Task: estimate the HSE06@PBE result for hexagonal ordered W0.25Mo0.75S2 in P-6m2 (-1.5% strain applied along the [11-20] axis).
Answer: calculated minimum direct energy gap 2.338 eV

Task: estimate the HSE06@PBE result for trigonal HfSiC2 in P3m1.
Answer: calculated minimum direct energy gap 1.935 eV

Task: estimate the r²SCANh result for hexagonal InAlO3 in P63/mmc.
Answer: calculated minimum direct energy gap 3.927 eV

Q: What does DFT (LDA) give for monoclinic ordered Sc0.5In0.5N in C2/m ((001) plane strained biaxially by +2.25%, remaining dimensions unchanged)?
A: The calculated minimum direct energy gap is 2.033 eV.

Q: What does HSE06@PBE give for monoclinic GeSi5 in C2/m?
A: The calculated minimum direct energy gap is 1.179 eV.

Experimentally, GaTe0.5Se0.5 (alloy, monoclinic, C2/m) has a band gap of 1.8 eV (nanostructure, photoluminescence).
Q: What does HSEsol give for Ga2TeSe in R3m (at 2 GPa)?
A: The calculated minimum direct energy gap is 0.815 eV.

Task: estimate the HSE06@PBE result for orthorhombic Y2Se2HI in Pmm2.
Answer: calculated minimum direct energy gap 1.263 eV

Task: estimate the PBE0@PBE result for trigonal GST-147 (ε_biax = +1% in the (0001) plane) (remark: doubtful: the step to a band edge, which was taken from another method's bands, may not hold here).
Answer: calculated minimum direct energy gap 0.672 eV